Simulation summary

- C28H40N2 in P-1: r2SCAN+rVV10 cell volume per atom 8 Å³/atom
- SrAuIn3 in I4mm: r²SCAN cell volume per atom 26 Å³/atom
- Ag2LaZn3 in Cmcm: r²SCAN cell volume per atom 20 Å³/atom
- Br6In2KPu in R3: r2SCAN+rVV10 cell volume per atom 37 Å³/atom
- MoPd12Sn3 in P4/mmm: r²SCAN cell volume per atom 16 Å³/atom
- Ca6GaSb2 in P-62m: r2SCAN+rVV10 cell volume per atom 30 Å³/atom
- CoPSr in P2_13: r²SCAN cell volume per atom 19 Å³/atom
- BiC2Zr4 in R-3m: r²SCAN cell volume per atom 18 Å³/atom
- Bi2CuS4Tl in Cmcm: r2SCAN+rVV10 cell volume per atom 24 Å³/atom
- KLiSnF6 in P-31c: r²SCAN cell volume per atom 16 Å³/atom
- Ni7Y2Zn3 in P2/m: r²SCAN cell volume per atom 14 Å³/atom
- AlCV3 in Cmcm: r²SCAN cell volume per atom 12 Å³/atom
- Hf2MgRh4Zn in R-3m: r²SCAN cell volume per atom 15 Å³/atom
- Ga3Mg3Ru2 in P-62m: r²SCAN cell volume per atom 16 Å³/atom
- ErRb3S6Sm2 in C2/m: r2SCAN+rVV10 cell volume per atom 28 Å³/atom
- C15H16N4O2 in Cc: r2SCAN+rVV10 cell volume per atom 10 Å³/atom
- O6PuTl2U in Fm-3m: r²SCAN cell volume per atom 16 Å³/atom
- LaIn2Sb2 in Cmcm: r2SCAN+rVV10 cell volume per atom 29 Å³/atom
- C6H14F4HfN2O2 in C2/c: r2SCAN+rVV10 cell volume per atom 9 Å³/atom; vs lab value: volume = 9.73 Å³/atom (100 K, diffraction)
- Zr2MnFe3 in R-3m: r²SCAN cell volume per atom 15 Å³/atom
- Sc4Co3Pt in R-3m: r²SCAN cell volume per atom 16 Å³/atom
- MgO6PbTe in P-31c: r²SCAN cell volume per atom 12 Å³/atom
- GeH3O8Y3 in P2_1/m: r²SCAN cell volume per atom 11 Å³/atom
- BNd3O9W in P6_3: r²SCAN cell volume per atom 13 Å³/atom